crystal; space group; system; lab value; functional; volume [Å³/atom]
ScZrCo2Si2; Pmc21; -; -; r²SCAN; 14.7
TiO2; P-31m; -; TiO2 (P42/mnm): volume = 10.38 Å³/atom (diffraction); r²SCAN; 10.3
ordered Ga0.5Al1.5Te3; Pm; -; -; r2SCAN+rVV10; 33.1
TlCu12In6Al5S24; P1; -; -; r2SCANh; 20.1
Ba3Sc2O5F2; I4/mmm; -; -; HSE; 15.9
ZrPt2Sn3; P-4m2; -; -; r2SCAN+rVV10; 21.9
Cu4Au4Te; P4/nmm; -; -; r²SCAN; 16.1
Pb3Se2S; Cmcm; -; -; r2SCAN+rVV10; 27.6
CaNi3Zn8; I41/amd; -; -; r²SCAN; 14.4
MgZr4N5; I4/m; -; -; r²SCAN; 11.8
Sr7Mg5Si8O28; P1; -; -; r²SCAN; 13.6
NaGdGe38Se8S32; P1; -; -; r²SCAN; 23.6
LuInS2; R-3m; -; -; r2SCAN+rVV10; 24.1
ThTi2O6; P-31m; -; ThTi2O6 (C2/m): volume = 12.86 Å³/atom (diffraction); r²SCAN; 12.6
TlIn3Ge4O14; R-3m; -; -; r²SCAN; 10.6
Ta5Nb2Te; Pmmm; -; -; r²SCAN; 18.4
TlNiAlBr6; P-1; -; -; r²SCAN; 32.7
tetragonal Ba2YTaO6; -; -; -; r²SCAN; 15.1
PtPb2Bi2; P4bm; -; -; r2SCAN+rVV10; 27.5
MgZnGa2Al2Te2Se6; P1; -; -; r2SCAN+rVV10; 26.1
Ba4Ni4MoO3(PO4)(P2O7)3; P1; -; -; r2SCAN+U; 13.1
Sc4Ta2C5; C2/m; -; -; r²SCAN; 13.3
Mg7Zn2As2Te6; P-4m2; -; -; r2SCAN+rVV10; 29.5
Ti7Al13; P4/mmm; NSP calculation; -; r²SCAN; 15.7
Ti2W; I4/mmm; -; -; r²SCAN; 16.6
Cu15ZnB16PSe31; P1; -; -; r2SCANh; 16.9
VPt3; Pm-3m; -; volume = 14.49 Å³/atom (diffraction); r²SCAN; 14.8
HfRu3Al2; P-3m1; -; -; r²SCAN; 14.5
LiZnTi4O8; F-43m; -; -; r²SCAN; 10.7
BeSiB2As4; I-4; -; -; HSE; 16.1
Sr2Mo3O8; R3m; -; -; HSE; 13.2
Ba2BiAlO6; P-3m1; -; -; r²SCAN; 13.9